Computed values

Q: What does PET-OMat-S (machine-learned potential) give for CoPt (Pm-3m)?
A: The E_form is 0.07 eV/atom.
In the lab, CoPt (P4/mmm) shows a formation enthalpy of -25 kJ/mol, or -0.13 eV/atom (thermochemical compilation).

Task: estimate the LDA+U+SOC result for half-Heusler TiCoSb (at p = 6 GPa).
Answer: minimum optical phonon frequency ω_min at the Γ point (imaginary modes negative) 259.6 1/cm

Task: estimate the GGA-PBE result for full-Heusler TiFe2Sn (-1% biaxial strain parallel to (001)) (remark: doubtful).
Answer: electronic density of states near the Fermi level (within about 0.2 eV) 0.113 states/eV per atom

Q: What does PBE+D3(BJ) give for Sb2Te3 (R-3m) (at p = 4.5 GPa)?
A: The lattice constant a is 4.160 angstrom, the unit-cell parameter c is 28.96 angstrom, the crystallographic density Dx is 7.190 g cm⁻³ and the nearest-neighbor distance averaged over all atoms is 2.983 angstrom.
In the lab, Sb2Te3 (R-3m) at ambient pressure shows a = 4.271, c = 30.459 Å (single crystal, single-crystal XRD) and a density of 6.29 g/cm³ (solid at its melting point).

Q: What does PET-OMat-S (machine-learned potential) give for HfNbVMoO8 (Pmmm)?
A: The minimum optical phonon frequency ω_min at the Γ point (imaginary modes negative) is -478.0 1/cm.

Q: What does GGA-PBEsol give for Ga2AlN3 (P3m1) (+0.8% biaxial strain parallel to (10-10))?
A: The unit-cell parameter c is 15.49 angstrom, the crystallographic density Dx is 5.158 g cm⁻³, the nearest-neighbor distance averaged over all atoms is 1.926 angstrom, the d_min(N–first shell) is 1.907 angstrom, the distance from N to its farthest first-shell neighbor is 1.971 angstrom and the strain along the (10-10) plane normal is -0.499 %.

Task: estimate the RPBE+D3 result for ordered K0.5Li0.5HO (P-4m2).
Answer: E_form -1.22 eV/atom

Task: estimate the GGA-PBE result for Ge2Si5C5 (Cm).
Answer: mean atomic volume 14.1 A^3/atom

Q: What does PET-MAD-S 1.6 (machine-learned potential) give for AuCuSn2 (P-3m1)?
A: The mean atomic volume is 20.7 A^3/atom.

Task: estimate the GGA-PBE result for Sr3PCl3 (Pm-3m).
Answer: electron effective mass 0.43 m₀

Q: What does BLYP give for WMo3N4 (P2/m) (+3% uniaxial strain along [010], other dimensions held)?
A: The electronic density of states near the Fermi level (within about 0.2 eV) is 0.458 states/eV per atom.

Q: What does GGA-PBE give for ordered TiCoGe0.5Si0.5 (Pmn21)?
A: The electronic density of states near the Fermi level (within about 0.4 eV) is 0.801 states/eV per atom.

Q: What does PET-OMat-S (machine-learned potential) give for PdPtGeSi (Pm) (at p = 2.5 GPa)?
A: The mean atomic volume is 15.7 A^3/atom.

Task: estimate the SevenNet-0 (machine-learned potential) result for Li2PdH2 (I4/mmm).
Answer: E_form -0.44 eV/atom

Task: estimate the PET-OMAD-S (machine-learned potential) result for TiNbMoSi6 (P2) (biaxially strained by +2.4% in the (001) plane, cell otherwise fixed).
Answer: strain-induced change in total energy 19.92 meV atom⁻¹ and half-trace of the in-plane stress tensor (compression negative) 9.122 GPa

Q: What does MS2 give for L10 FeNi?
A: The total magnetic moment per atom is 1.70 μB per atom.
Experiment gives Fe0.5Ni0.5 (alloy, Fm-3m) a saturation moment per atom of 1.69 μB (experimental value quoted from Swartzendruber et al.).

Q: What does PBE+D3(BJ) give for VPtTe4 (P2/m) (+2% biaxial strain in the (001) plane, other dimensions held)?
A: The electronic density of states near the Fermi level (within about 0.2 eV) is 0.639 states/eV per atom, the spin polarization ratio near the Fermi energy is 50.08 %, the largest single-site spin moment (m_max) is 1.574 μ_B, the strain-induced change in total energy is 6.350 meV atom⁻¹ and the half-trace of the in-plane stress tensor (compression negative) is 2.034 GPa.

Q: What does GGA-PBEsol give for Ni3Al4 (C2/m) (uniaxial strain ∥ [100]: -2.4%)?
A: The mean atomic volume is 13.9 A^3/atom.

Task: estimate the GLLB-SC result for Ge3Hf3N8 (P-6).
Answer: calculated lowest direct band-gap energy E_dir 3.254 eV

Task: estimate the DFT-LDA result for RuCo (Pm-3m).
Answer: mean atomic volume 11.7 A^3/atom

Q: What does vdW-DF-cx give for Zr2CN (C2/m)?
A: The electronic density of states near the Fermi level (within about 0.2 eV) is 0.263 states/eV per atom.

Q: What does GGA-PBE give for ScGe2TaO6 (Fm-3m) (remark: doubtful)?
A: The directional harmonic mean hole mass ⟨1/mh*⟩⁻¹ is 1.633 m₀.

Task: estimate the r2SCAN meta-GGA result for CdGeBi2 (I-42d) (remark: doubtful).
Answer: electronic density of states near the Fermi level (within about 0.2 eV) 0.077 states/eV per atom

Task: estimate the rVV10 result for WPtS2Se2 (P2/m).
Answer: mean atomic volume 21.3 A^3/atom